Calculated properties

At the r²SCAN level, Ti₂Ru₂Pt₂Al in I4/mmm, no. 139 shows a formation energy per atom of -0.85 eV atom⁻¹.
According to a hybrid's calculation of manganese's light (HSE06 ΔSCF on r2SCAN+U's structure, scaled to measurement), double perovskite Sr₂CdTeO₆ has a Mn²⁺ photoluminescence (PL) energy of 2.2 eV.
At the r²SCAN level, TmZrGa₄ in C2/m, no. 12 shows a ρ_calc of 8.17 g/cm^3, a signed distance to the hull of all other phases (positive above) of 18 meV/atom and a density of states at the Fermi energy of 0.37 per eV per atom.
According to r²SCAN, Nb₂N₃ in P4₂/nmc, no. 137 has a bulk modulus of 330 GPa. Experimentally, Nb2N3 (Pnma) has a bulk modulus of 300 GPa (compression in a diamond anvil cell).
At the r²SCAN level, Si2O3 in R-3c (remark: with most of the surface rearranged) shows an average surface energy of the equilibrium crystal shape of 1.38 J m⁻², a surface area fraction of the dominant form on the equilibrium crystal shape of 36 %, an ECS flatness of 1, an elongation ratio of the Wulff shape of 1, a sphericity of the equilibrium crystal shape of 0.97 and a 5 nm particle formation energy of -2.423 eV atom⁻¹.
According to r²SCAN, Ca8Gd15AuO32 in C2/m has a modulus of elasticity in shear of 42 GPa and an E-modulus of 111 GPa.
At the HSE06 level, NiGa₃₂As₃₂ in R3m, no. 160 shows a calculated bandgap energy of 1.01 eV.
At the r2SCAN+rVV10 level, Zr₂N₂Te in P6₃/mmc, no. 194 shows a magnetization M of 0.00 μ_B/atom.
According to r2SCAN+rVV10, 2H-GeC has a cell volume per atom of 11.8 Å3/atom.
At the r²SCAN level, SnSO₄ in Pnma, no. 62 shows a cell volume per atom of 14.9 Å3/atom. As measured, it has a volume of 13.87 Å³/atom (diffraction).
According to r²SCAN, Bi₄AuMo₂ReO₁₆ in P2, no. 3 has a formation energy per atom of -1.59 eV atom⁻¹.
According to r2SCANh, Sn₆Ge₁₆IrTaO₄₈ in P1, no. 1 has a calculated bandgap energy of 2.08 eV.
At the r²SCAN level, Ba₂La₆Ni₈Sn₁₅Sb in Pmm2, no. 25 shows a ρ_calc of 7.47 g/cm^3, a signed distance to the hull of all other phases (positive above) of 25 meV/atom, a cohesive energy of 4.30 eV atom⁻¹ and a density of states at the Fermi energy of 0.45 per eV per atom.
At the r2SCANh level, KZr2N3 in I4/mmm shows a formation energy per atom of -1.56 eV atom⁻¹.
At the r²SCAN level, Sc₈Ag₄Ga₃Sn (110) in P4/mmm, no. 123 shows a surface energy γ of 1.21 J m⁻².
According to r2SCAN+U+rVV10, Tl₂Cu₇Sn₂O₁₂ in C2/m, no. 12 has a cell volume per atom of 14.1 Å3/atom.
At the RPBE level, the (001) surface of Ni6Au11Ge7 in P21 (slab: large) shows a RPBE ΔE_ads(*C) of 3.87 eV.
According to r²SCAN, Ni₄Hg₂Ga₃ in I4/mmm, no. 139 has a magnetization M of 0.00 μ_B/atom.
At the HSE06 with spin-orbit coupling level, ordered Ga₀.₂₅Al₀.₇₅Sb₀.₇₅As₀.₂₅ in Pmn2₁, no. 31 shows a calculated bandgap energy of 1.21 eV.
At the r²SCAN level, Al₄SnTe₄ in I-4, no. 82 shows a formation energy per atom of -0.42 eV atom⁻¹.
According to r2SCAN+rVV10, Sr3Ca2As2Te2 in R-3m has a modulus of elasticity in shear of 23 GPa and an E-modulus of 58 GPa.
According to r²SCAN, Hf₂W₂AlC₃ in P6₃/mmc, no. 194 has a modulus of elasticity in shear of 154 GPa and an E-modulus of 381 GPa.
At the r²SCAN level, the (061) surface of NbWB in Cmcm shows an electron work function of 4.61 eV.
According to r²SCAN, KLuZrO4 in P-421m has a ρ_calc of 5.88 g/cm^3, a signed distance to the hull of all other phases (positive above) of 44 meV/atom and a cohesive energy of 6.49 eV atom⁻¹.